DFT results

Crystal  Space group  Method  Remark  Volume [Å³ per atom]  measured
Cs2LiGaH4F2  C2/m  DFT-PBEsol  -  16  -
WSeTe  P6₃mc  r2SCAN+D3(BJ)  -  23  -
Li4In2GaAs  C2/m  MACE-MPA-0 (machine-learned potential)  -  18  -
TiPtSe₂Te₂  Pm  rev-vdW-DF2  -  24  -
spinel cadmium indate  Fd3̄m  DFT-PBE  -  14  volume 13.75 Å³/atom (diffraction)
HgAlInTe4  C2  MACE-MPA-0+D3(BJ) (machine-learned potential)  -  33  -
ordered Ta₀.₅Nb₀.₅P  Pc  DFT-r2SCAN  -  16  -
KLaTi₂O₆  I4̄2m  DFT-PBEsol  -  12  -
Sb₂SeTe₂  R3m  PBE+D3(BJ)  -  29  Sb2SeTe2 (R-3m): volume 30.32 Å³/atom (302 K, diffraction)
Cs2Y2Hg2Se3S3  Cm  DFT-r2SCAN  -  31  -
ordered PbGe₀.₅Si₀.₅O₄  I4̄  DFT-r2SCAN  -  11  -
Ta₅Nb  P2/m  DFT-PBEsol  -  18  -
ordered Ga₁.₅Al₀.₅O₃  R3  SevenNet-0+D3(BJ) (machine-learned potential)  -  10  -
HfZrS4  C2/m  r2SCAN+D3(BJ)  -  23  -
PdAu  R3̄m  DFT (LDA)  -  15  -
KCaCO₃F  P6̄m2  SevenNet-l3i5 (machine-learned potential)  -  15  volume 14.34 Å³/atom (295 K, diffraction)
silver bismuth sulfide (AgBiS₂)  R3̄m  DFT-PBEsol  -  21  AgBiS2 (P-3m1): volume 22.79 Å³/atom (diffraction)
CePd₂Ga₂  P4/nmm  DFT-PBEsol  -  18  -
Sn₂CSi  P3m1  DFT-PBE  -  22  -
ordered In₀.₅Ga₀.₅S  R3m  MACE-MPA-0+D3(BJ) (machine-learned potential)  -  24  -
Li₂PdH₂  Fmmm  DFT-r2SCAN  -  10  -
Y₄P₃N  Pm3̄m  DFT-PBE  -  21  -
Ca₂HfGeO₆  Fm3̄m  DFT-PBEsol  -  12  -
tetragonal perovskite strontium hafnate  -  SevenNet-l3i5 (machine-learned potential)  -  14  -
ordered Sc₀.₆Ga₀.₄N  C2/m  PET-OMAD-S+D3(BJ) (machine-learned potential)  -  10  -
CdHgSeTe  R3m  Stillinger-Weber (force field)  -  31  -
V₃IrO₈  P2/m  PET-OMat-S (machine-learned potential)  doubtful: it relaxed to a cell whose proportions differ from the given one's by over 8%  11  -
Cu5Au4Zn3  P321  PET-OMAD-S (machine-learned potential)  -  14  -
ordered AgBr₀.₂₅Cl₀.₇₅  Pm3̄m  DFT (LDA)  -  20  -
AlInP2  P-4m2  DFT-PBE  -  23  -
TiGe2O6  C2/c  rigid-ion Morse (force field)  -  13  -
CsTlP2S6  Imm2  PET-OMat-S (machine-learned potential)  doubtful: it relaxed to a cell whose proportions differ from the given one's by over 8%  32  -